Computed values

formula, space group, system, theory, remark, result, observed
YLuO3, P3m1, +0.8% uniaxial strain along [0001], PBEsol, -, strain energy Es 0.300 meV/atom; σ_uniaxial (tensile > 0) 1.120 GPa, -
SnPb3S4, Pm-3m, on the lattice of SnPb3Se4, PBEsol, -, average nearest-neighbor distance ⟨dNN⟩ 3.030 Å; ⟨d⟩ from the S site to its 6 NNs 3.030 Å, -
NaWO3, Pm-3m, -, PBE, -, V/N 11.8 Å³ per atom, volume 11.50 Å³/atom (diffraction)
Al6N3P2As, P3m1, -, HSE06, -, computed VBM–CBM gap 0.00 eV, -
Heusler LiAg2Sn, -, -, LAK, doubtful, density of electronic states g(E) within roughly 0.4 eV on either side of the Fermi level 0.226 states/eV per atom, -
Ga3AlN2P2, P3m1, +1% biaxial strain in the (11-20) plane, PBEsol, -, strain component in the direction normal to (11-20) -0.831 %, -
Ti5Al2C3 MAX phase, -, -0.5% uniaxial strain along [0001], PBE, -, density of electronic states g(E) within roughly 0.2 eV on either side of the Fermi level 0.316 states/eV per atom; strain energy Es 0.263 meV/atom; σ_uniaxial (tensile > 0) -1.333 GPa, -
AuGaTe2, P4/nmm, +3% biaxial strain in the (001) plane, PBE, -, "density of electronic states g(E) within roughly 0.2 eV on either side of the Fermi level 0.464 states/eV per atom; average in-plane normal stress (+ tensile, − compressive) 3.375 GPa", -
Zn2SSe, P3m1, -, PBE+D3, doubtful, V/N 21.0 Å³ per atom, -
α-strontium manganite, P63/mmc, +2.4% uniaxial strain along [1-100], PBEsol, not the ground state, a 5.512 Å; c-axis length 9.021 Å; crystal density 5.416 g/cm³; average nearest-neighbor distance ⟨dNN⟩ 2.047 Å; shortest Sr–neighbor distance in the first coordination shell 2.694 Å; first-shell Sr bond distance (max.) 2.868 Å, "unstrained SrMnO3 (hexagonal, P63/mmc): a = 5.468, c = 9.105 Å (powder, XRD)"
Sc4Ga3BN8, Pm, at 1.5 GPa, PBE, -, first-shell Ga bond distance (max.) 2.121 Å; volumetric change -1.064 %, -
IrPd2Au3, C2/m, -2.4% biaxial strain in the (100) plane, PBE, -, density of electronic states g(E) within roughly 0.2 eV on either side of the Fermi level 0.840 states/eV per atom, -